First-principles data

Lu1 Nb1 O4 in P-4m2 / DFT (PBE) / average volume per atom 11.5 Å³/atom
C2 Ti1 W1 in P4/mmm / DFT (PBE) / average volume per atom 10.2 Å³/atom
Cd6 S3 Se2 Te1 in Cm / DFT (PBE) / average volume per atom 28.8 Å³/atom
N5 W3 Zr2 in I4/mmm / DFT (PBEsol) / average volume per atom 10.7 Å³/atom
Al in Fm-3m / revTPSS / average volume per atom 16.1 Å³/atom [observed: volume 16.60 Å³/atom (diffraction)]
B2 Si1 Ti3 in P63/mmc, (0001) biaxial strain, ε = -0.8% / CHGNet 0.3.0 (machine-learned potential) / average volume per atom 13.0 Å³/atom
Ce2SnSiO8 in I-4m2, +1% biaxial strain in the (110) plane / DFT (PBE) / average volume per atom 14.4 Å³/atom
Cd1 Mg2 S3 Se1 Zn1 in Cm, (001) biaxial strain, ε = +2.4% / DFT (PBEsol) / average volume per atom 23.2 Å³/atom
Ge3C in P3m1 / DFT-LDA / average volume per atom 16.6 Å³/atom
MoPAs in Cm / SevenNet-0 (machine-learned potential) / average volume per atom 15.9 Å³/atom
Au1 O2 Y1 in P3m1 / MACE-MPA-0 (machine-learned potential) (remark: doubtful) / average volume per atom 16.6 Å³/atom
K2NiTe2O6 in R-3m / PBE+U / average volume per atom 17.1 Å³/atom
Ag2 Al9 Cu1 in P4/mmm, (001) biaxial strain, ε = +0.8% / EAM (force field) / average volume per atom 16.4 Å³/atom
In2AlAs2Sb in Imm2, +1.2% biaxial strain in the (010) plane / DFT (PBE) / average volume per atom 30.4 Å³/atom
Ge3 Sn1 in Cmcm / GFN1-xTB (tight binding) / average volume per atom 26.2 Å³/atom
Cd1 Cu2 O4 Sn1 in C2/m, (001) biaxial strain, ε = -0.75% / DFT (PBE) / average volume per atom 14.3 Å³/atom
N2 Sn1 Zn1 in Pm / DFT (PBE) / average volume per atom 14.1 Å³/atom
In4 P3 Sb1 in Amm2, +2.4% uniaxial deformation along [010] / DFT (PBE) / average volume per atom 29.1 Å³/atom
Ce1 Ni1 Sn1 in P63/mmc, at 1 GPa / PET-OMat-S (machine-learned potential) / average volume per atom 21.8 Å³/atom [observed: Ce1 Ni1 Sn1 (Pnma) at ambient pressure: volume 21.77 Å³/atom (diffraction)]
C4 Hf1 Nb1 Ta2 in Pmm2 / PET-OMAD-S (machine-learned potential) / average volume per atom 11.2 Å³/atom
Au2CuGe3 in P-3m1, +0.75% biaxial strain in the (0001) plane / DFT (PBE) / average volume per atom 18.9 Å³/atom
Mg3 Pb5 S7 Se1 in R3m, (0001) biaxial strain, ε = +1.6% / PET-MAD-S 1.6 (machine-learned potential) / average volume per atom 24.0 Å³/atom
Ru3Co6Cu5 in P3m1, -1% uniaxial strain along [0001] / PET-OMat-S (machine-learned potential) / average volume per atom 11.9 Å³/atom
F1 In1 O1 in Fddd, (010) biaxial strain, ε = -0.75% / PET-OMat-S (machine-learned potential) / average volume per atom 13.1 Å³/atom [observed: unstrained F1 In1 O1 (Fddd): volume 12.48 Å³/atom (diffraction)]
GaAlNP in Pmc21, +1.5% biaxial strain in the (001) plane / SevenNet-l3i5 (machine-learned potential) / average volume per atom 15.5 Å³/atom
InB3N4 in Pmm2 / PBE+D3(BJ) / average volume per atom 11.4 Å³/atom
NiAs-type FeTe, +1% uniaxial deformation along [0001] / DFT-LDA (remark: doubtful) / average volume per atom 17.8 Å³/atom [observed: unstrained FeTe (P63/mmc): volume 17.67 Å³/atom (diffraction)]
B32 LiIn / MACE-MPA-0 (machine-learned potential) / average volume per atom 20.3 Å³/atom [observed: volume 19.53 Å³/atom (diffraction)]
C5 Ta4 W1 in R-3m, (0001) biaxial strain, ε = +1.5% / DFT (PBE) / average volume per atom 11.3 Å³/atom
Co1 Cu1 in P3m1, (0001) biaxial strain, ε = -0.75% / MACE-MPA-0 (machine-learned potential) / average volume per atom 11.3 Å³/atom
N3 Nb1 Zr2 in C2/c / MACE-MPA-0 (machine-learned potential) / average volume per atom 11.8 Å³/atom
cubic CoSe2 in Pa-3 / DFT (PBEsol) / average volume per atom 15.7 Å³/atom [observed: volume 16.76 Å³/atom (diffraction)]